DFT results

r²SCAN predicts that GaBaH5 in P63mc has a mean atomic volume of 12.4 A^3/atom.

r²SCAN+rVV10 gives PbSr3 in I-42m a mean atomic volume of 43.1 A^3/atom.

r²SCAN gives C15 Au2Na a mean atomic volume of 20.1 A^3/atom. Measurements on Au2Na (Fd-3m) find a volume of 20.16 Å³/atom (diffraction).

r²SCAN+rVV10 gives RbSO4F in P-1 a mean atomic volume of 14.7 A^3/atom.

r²SCAN gives Ca2Ag2SbAs in P3m1 a mean atomic volume of 23.5 A^3/atom.

r²SCAN predicts that Al3AsS3 in Pmm2 has a mean atomic volume of 22.5 A^3/atom.

r²SCAN+rVV10 predicts that CrKH3 in Pm-3m has a mean atomic volume of 11.6 A^3/atom.

r²SCAN+rVV10 gives NbHfBa2O6 in P4/mmm a mean atomic volume of 14.1 A^3/atom.

r²SCANh gives TcLi2Cl6 in P-31m a mean atomic volume of 20.5 A^3/atom.

r²SCAN predicts that Sn3InIrRu in R3m has a mean atomic volume of 21.3 A^3/atom.

r²SCAN+D4 gives BiCl3 in P63 a mean atomic volume of 26.7 A^3/atom. Measurements on BiCl3 (Pna21) find a volume of 27.58 Å³/atom (diffraction).

r²SCAN predicts that TiAlKO4 in Pc (NSP calculation) has a mean atomic volume of 17.4 A^3/atom.

r²SCAN gives stannite-type InMn2CuSe4 a mean atomic volume of 24.7 A^3/atom.

HSE06 gives BiPbO2I in I4mm a mean atomic volume of 22.6 A^3/atom.

r²SCAN predicts that SnTi2 in P63/mmc has a mean atomic volume of 18.2 A^3/atom. In experiments on it, the volume is 17.81 Å³/atom (diffraction).

optB86b-vdW gives Ti2O2NI in P21/m a mean atomic volume of 17.7 A^3/atom.

r²SCAN+rVV10 gives TlKRb2Cl4 in R-3m a mean atomic volume of 28.1 A^3/atom.

r²SCAN gives NiCa3C6 in P63/m a mean atomic volume of 16.9 A^3/atom.

r²SCAN predicts that BaGe2 in P4332 has a mean atomic volume of 27.9 A^3/atom. Experimentally, BaGe2 (I41/amd) has a volume of 27.93 Å³/atom (diffraction).

r²SCAN gives Mg(HCO2)2 in P21/c a mean atomic volume of 10.1 A^3/atom.

r²SCAN+D4 gives ordered Hf0.5Ti0.5Br2 in Pmmn a mean atomic volume of 23.9 A^3/atom.

rev-vdW-DF2 gives SnAsI in Pnma a mean atomic volume of 33.9 A^3/atom.

HSE06 predicts that MgSrGe2O6 in C2/m has a mean atomic volume of 12.9 A^3/atom.

r²SCAN+rVV10 predicts that elpasolite LaNaCs2Br6 in Fm-3m has a mean atomic volume of 37.7 A^3/atom.